Simulation summary

1. monoclinic TiTa₄Mo intermetallic [C2/m, no. 12]: DFT (PBEsol) lowest optical phonon at the zone centre (negative if imaginary) 102.8 cm⁻¹
2. trigonal rubidium iridium selenide (RbIrSe₂) [P3̄m1, no. 164]: PET-OMat-S (machine-learned potential) lowest optical phonon at the zone centre (negative if imaginary) 61.47 cm⁻¹, mean lattice thermal conductivity at 300 K 8.332 W/(m K), lattice thermal conductivity across the c axis at 300 K 11.45 W/(m K), lattice thermal conductivity along the c axis at 300 K 2.094 W/(m K), mean lattice thermal conductivity at 300 K with a single isotope of each element 8.566 W/(m K)
3. K2CaH3F [Immm]: HSE06 hybrid DFT lowest optical phonon at the zone centre (negative if imaginary) 62.46 cm⁻¹
4. rhombohedral Li₄CaBi₂ intermetallic [R3̄m, no. 166]: PET-OMat-S+D3(BJ) (machine-learned potential) lowest optical phonon at the zone centre (negative if imaginary) 50.45 cm⁻¹
5. rhombohedral Cd₄HgS₃Te₂ [R3m, no. 160], [112̄0]–[11̄00] shear strain: +6.75%: Stillinger-Weber (force field) lowest optical phonon at the zone centre (negative if imaginary) 34.70 cm⁻¹
6. rhombohedral calcium zirconium antimonide (CaZrSb₂) [R3m, no. 160]: DFT (PBEsol) lowest optical phonon at the zone centre (negative if imaginary) 112.3 cm⁻¹
7. orthorhombic SnGe₅Si₂ [Cmm2, no. 35]: PET-OMAD-S (machine-learned potential) lowest optical phonon at the zone centre (negative if imaginary) 62.52 cm⁻¹
8. monoclinic IrIn₂ intermetallic [C2/m, no. 12]: MACE-MPA-0 (machine-learned potential) lowest optical phonon at the zone centre (negative if imaginary) 69.54 cm⁻¹
9. trigonal PtTiTe₃S [P3m1, no. 156], at the lattice parameters of PtPdTe₃S: r²SCAN+D3(BJ) lowest optical phonon at the zone centre (negative if imaginary) 37.80 cm⁻¹
10. monoclinic Cd₃Zn₃S₂Te₄ [Cm, no. 8]: r2SCAN meta-GGA lowest optical phonon at the zone centre (negative if imaginary) 23.65 cm⁻¹
11. cubic Hf₃N₄ [I4̄3d, no. 220]: HSE06 hybrid DFT lowest optical phonon at the zone centre (negative if imaginary) 95.02 cm⁻¹
12. ilmenite NaNbO₃, -2% equibiaxial strain in (0001): DFT (PBEsol) lowest optical phonon at the zone centre (negative if imaginary) 157.5 cm⁻¹, mean electronic relative permittivity 3.996, long-wavelength refractive index (mean over directions) 1.999, birefringence (extraordinary less ordinary index) -0.410
13. orthorhombic Y₂Au₂Zn intermetallic [Cmmm, no. 65]: DFT (PBEsol) lowest optical phonon at the zone centre (negative if imaginary) 58.28 cm⁻¹
14. rhombohedral chromium nitride (Cr₃N₂) [R3̄m, no. 166]: r2SCAN meta-GGA lowest optical phonon at the zone centre (negative if imaginary) 160.6 cm⁻¹
15. NiAs-type BaO [P6₃/mmc, no. 194]: DFT (PBEsol) lowest optical phonon at the zone centre (negative if imaginary) 81.78 cm⁻¹, mean lattice thermal conductivity at 300 K 4.200 W/(m K), lattice thermal conductivity across the c axis at 300 K 3.899 W/(m K), lattice thermal conductivity along the c axis at 300 K 4.802 W/(m K), mean lattice thermal conductivity at 300 K with a single isotope of each element 4.209 W/(m K) [expt.: BaO (Fm-3m): thermal conductivity = 3 W/(m K) (300 K, experimental value quoted from Landolt-Börnstein)]
16. cubic BaSrAgBi intermetallic [F4̄3m, no. 216], under 2 GPa pressure: DFT (PBEsol) lowest optical phonon at the zone centre (negative if imaginary) 58.74 cm⁻¹
17. tetragonal mercury zinc telluride (HgZn₄Te₅) [I4̄m2, no. 119], under 4 GPa pressure: r2SCAN meta-GGA lowest optical phonon at the zone centre (negative if imaginary) 17.10 cm⁻¹
18. orthorhombic FeC₄O₄ [Ibam, no. 72]: r²SCAN+rVV10 lowest optical phonon at the zone centre (negative if imaginary) 58.45 cm⁻¹
19. tetragonal zirconium titanium platinum silicide (ZrTiPt₂Si₂) [P4̄m2, no. 115], biaxially strained by -2.4% in the (100) plane, cell otherwise fixed: DFT (PBEsol) lowest optical phonon at the zone centre (negative if imaginary) 107.9 cm⁻¹
20. monoclinic Mo₂SSe₂Te [Pm, no. 6], +2% equibiaxial strain in (001): SevenNet-l3i5+D3(BJ) (machine-learned potential) lowest optical phonon at the zone centre (negative if imaginary) 79.13 cm⁻¹
21. trigonal hafnium zirconium selenide (HfZr₄Se₁₀) [P3̄m1, no. 164]: rVV10 lowest optical phonon at the zone centre (negative if imaginary) 13.84 cm⁻¹
22. Ru3Ga [Fm-3m], on the lattice of Fe3Ga: HSE12s lowest optical phonon at the zone centre (negative if imaginary) 184.4 cm⁻¹
23. tetragonal ScTiPtGa intermetallic [P4mm, no. 99]: MACE-MPA-0 (machine-learned potential) lowest optical phonon at the zone centre (negative if imaginary) 83.28 cm⁻¹
24. cubic NaRa₂O₆Cl [Fm3̄m, no. 225]: DFT (PBEsol) lowest optical phonon at the zone centre (negative if imaginary) 97.01 cm⁻¹, birefringence (extraordinary less ordinary index) 0.000
25. tetragonal LiCuInAlTe₄ [I4̄, no. 82], +2% uniaxial strain parallel to [110]: DFT (PBEsol) lowest optical phonon at the zone centre (negative if imaginary) 47.41 cm⁻¹
26. L12 TiPt3 [Pm-3m]: DFT-LDA lowest optical phonon at the zone centre (negative if imaginary) 107.7 cm⁻¹
27. Pt8NiPd [P4/m], +0.8% biaxial strain in the (001) plane: CHGNet 0.3.0 (machine-learned potential) lowest optical phonon at the zone centre (negative if imaginary) 50.34 cm⁻¹
28. triclinic MnGa₂S₂Se₂ [P1, no. 1]: SevenNet-l3i5 (machine-learned potential) lowest optical phonon at the zone centre (negative if imaginary) 76.30 cm⁻¹
29. hexagonal strontium iridium boride (SrIr₃B₂) [P6/mmm, no. 191]: DFT (PBEsol) lowest optical phonon at the zone centre (negative if imaginary) 95.33 cm⁻¹
30. cubic chromium silver sulfide (CrAg₃S₄) [P4̄3m, no. 215]: PET-OMat-S (machine-learned potential) lowest optical phonon at the zone centre (negative if imaginary) 38.10 cm⁻¹
31. tetragonal Ca₂Li₂SeTeF₂ [P4mm, no. 99]: SevenNet-0 (machine-learned potential) lowest optical phonon at the zone centre (negative if imaginary) 67.53 cm⁻¹
32. tetragonal ZnP₂, +2% equibiaxial strain in (001): DFT (PBEsol) lowest optical phonon at the zone centre (negative if imaginary) 58.00 cm⁻¹